According to HSE06+BSE, orthorhombic Ca2SnSe4(010) (Pbam) (d_slab = 5.8 Å) has an electron–hole binding energy of the lowest direct excitonic state of 1.050 eV and a lowest bright exciton energy of 0.889 eV.

According to rVV10, a neutral interstitial hydrogen atom in orthorhombic LuSBr (Pmmn) (24 atoms/cell) has a total spin moment m_s of the cell of 1 μ_B and a largest on-site spin moment of 0.337 μ_B.

According to DFT (r2SCAN), HfGeO4 (P-421m) has a ΔE_f of -2.70 eV atom⁻¹.

At the optB88-vdW level, rhombohedral HgGe2S2 (R-3m) (remark: doubtful: it includes the strain energy of another functional's geometry) shows a ΔE_f of -0.31 eV atom⁻¹.

At the DFT (r2SCAN) level, a neutral Sn vacancy in TiAu2Sn (P4/mmm) (32-atom cell) shows an average outward displacement of the defect's nearest neighbors of -0.122 Å and a largest displacement of a host atom of 0.162 Å.

According to hybrid DFT (HSE06), 2H-CuAlO2 (P63/mmc) has a computed max. energy gap near E_F of 3.501 eV and a computed electronic gap between occupied and empty levels of 3.501 eV.

According to DFT (LDA), cubic CoPTe(001) (P213) (d_slab = 11.5 Å) (remark: doubtful: the gap is so narrow that the bands may be crossed or inverted) has a computed direct gap E_g,dir of 0.081 eV.

According to DFT-PBEsol, orthorhombic Ti4Al(100) (Imma) (d_slab = 6.6 Å) has a γ_surf of 2.07 J/m2.

At the hybrid DFT (HSE06) level, a neutral lanthanum-site vacancy in tetragonal LaPt3Sn (P4mm) (30-atom supercell, elemental reference states) (remark: doubtful: it includes the strain energy of another functional's geometry) shows an energy of formation of 4.91 eV.

At the HISS level, a substitutional tin impurity at the silicon site in trigonal NiSiP2 (P3m1) (x_Sn = 25%) shows a density of electronic states g(E) within roughly 0.4 eV on either side of the Fermi level of 0.216 states/eV per atom.

According to hybrid DFT (HSE06), tetragonal Al2TeSe4(101) (I4/m) (d_slab = 9.7 Å) has an electron affinity of 3.91 eV.

According to HLE17, a neutral cobalt-site vacancy in tetragonal CoAl5 (I4/mcm) (24 atoms/cell) has a density of electronic states g(E) within roughly 0.4 eV on either side of the Fermi level of 0.356 states/eV per atom.

As measured, CaCrO4 (tetragonal, I41/amd) has a formation enthalpy of -1379 kJ/mol. According to SCAN, orthorhombic CaCrO4 (Imma) (remark: doubtful: it includes the strain energy of another functional's geometry) has a ΔE_f of -2.48 eV atom⁻¹.

At the r²SCAN+rVV10 level, monoclinic Ir2CoGe4(110) (C2/m) (d_slab = 9.8 Å) shows a computed E_g of 0.00 eV.

At the hybrid DFT (HSE06) level, orthorhombic Ni3Sn2Sb(100) (Cmcm) (d_slab = 5.9 Å) (remark: doubtful) shows a density of electronic states g(E) within roughly 0.2 eV on either side of the Fermi level of 0.284 states/eV per atom.

At the PET-OMAD-S (machine-learned potential) level, orthorhombic Cu2SiSe3 (Cmc21) shows a mean atomic volume of 20.3 A^3/atom.

At the DFT-PBEsol level, Sn substituting for V in corundum V2O3 (R-3c) (1 in 16) (remark: doubtful) shows a density of electronic states g(E) within roughly 0.4 eV on either side of the Fermi level of 0.570 states/eV per atom, a spin polarisation of the electronic states near the Fermi level of 26.62 %, a total spin moment m_s of the cell of 16.09 μ_B and a largest on-site spin moment of 1.118 μ_B.

According to DFT (r2SCAN), a neutral N vacancy (site 1 of 3) in Hf3CN2 (P4/mmm) (48-atom cell, from the pure elements) (remark: doubtful) has an energy of formation of 3.82 eV.

According to rVV10, a substitutional germanium impurity at the antimony site (3-fold site) in stibnite Sb2S3 (Pnma) (on 1 of 16 sublattice sites) has a total spin moment m_s of the cell of 1 μ_B and a largest on-site spin moment of 0.153 μ_B.

According to r²SCAN+rVV10, the neutral oxygen self-interstitial in cubic Y2Ni2O7 (Fd-3m) (44-atom supercell, elemental reference states) has an energy of formation of 1.97 eV.

At the DFT (r2SCAN) level, a neutral silicon-site vacancy (8-fold site) in monoclinic Ru4Ge3Si3 (C2) (40-atom supercell, elemental reference states) shows an energy of formation of 3.58 eV.

Measurements on bulk Li2O (Fm-3m) find an optical gap of 6.6 eV (optical absorption). According to DFT (LDA), tetragonal Li2O(101) (P42/mnm) (d_slab = 10.0 Å) has a computed E_g of 3.00 eV.

According to vdW-DF3-opt1, a 2D sheet of monoclinic Hf3Zr2Se10 (C2/m) (2 ML) has a computed E_g of 0.44 eV.

According to DFT (LDA), Sr2Pd3Au3Ga2 (C2/m) (remark: doubtful: it includes the strain energy of another functional's geometry) has an enthalpy of mixing ΔH_mix from the P4/nmm end members SrAu3Ga and SrPd3Ga of -28.20 meV/atom.

According to hybrid DFT (HSE06), Li2CuPS4 (Aem2) has a crystallographic density D_x of 2.619 g/cm^3, a mean nearest-neighbour (NN) spacing of 2.177 Å, a unit-cell edge length a of 7.819 Å, a lattice parameter b of 7.767 Å, a c of 9.881 Å and a mean Li–neighbor distance (4 nearest neighbors) of 2.454 Å.

At the PET-OMAD-S (machine-learned potential) level, orthorhombic Cs3RbGe2Cl6Br2 (Amm2) (remark: doubtful: the cell and its end members may not have kept one structure) shows an enthalpy of mixing ΔH_mix from the I4mm end members Cs2GeCl3Br and Rb2GeCl3Br of 0.090 meV/atom.

According to M06-SX, a neutral radium-site vacancy in tetragonal Ra2ZrO4 (I4/mmm) (35 atoms/cell) has a computed max. energy gap near E_F of 4.175 eV, a computed electronic gap between occupied and empty levels of 0.519 eV, a total spin moment m_s of the cell of 2 μ_B and a largest on-site spin moment of 0.427 μ_B.

At the optPBE-vdW level, tetragonal HfTiMoNi(110) (P4mm) (d_slab = 6.7 Å) (remark: doubtful: it includes the strain energy of another functional's geometry) shows a γ_surf of 2.16 J/m2.

According to SevenNet-l3i5 (machine-learned potential), SrCuMnSe3 (P21/m) has an isotropic shear modulus μ (Hill approximation) of 20.21 GPa, an E_VRH of 52.59 GPa, a Poisson's ratio ν_H in the Hill approximation of 0.301, an aggregate compressional wave velocity V_P of 3.632 km/s, a polycrystalline transverse sound velocity of 1.939 km/s and a θ_D from the mean sound velocity of 227.4 K.

According to DFT-PBEsol, a neutral selenium-on-mercury antisite (next to 2 Se) in monoclinic Cs2Hg3Se4 (C2/m) (36 atoms/cell) has an average outward displacement of the defect's nearest neighbors of -0.274 Å and a largest displacement of a host atom of 0.421 Å.

According to DFT-PBEsol, orthorhombic Mg2RhCoSb2 (Ibam) has a ΔE_f of -0.39 eV atom⁻¹.

At the WC level, the (100) surface of InGa4P4Sb (Imm2) (7.9 Å film) shows an electron affinity of 3.90 eV.